DFT results

Formula  Symmetry  experiment  Theory  Bulk modulus [GPa]
ErBO3 (erbium orthoborate)  C2/c  -  r2SCAN  188
Ag4Au3Zn  P4/mmm  -  r2SCAN  124
Mn2WSi  Fm-3m  -  r2SCAN  300
Ca2SnO4  Pmc21  Ca2SnO4 (orthorhombic Pb2PtO4-type, Pbam): bulk modulus 125 GPa (300 K, high-pressure synchrotron powder XRD)  r2SCAN  128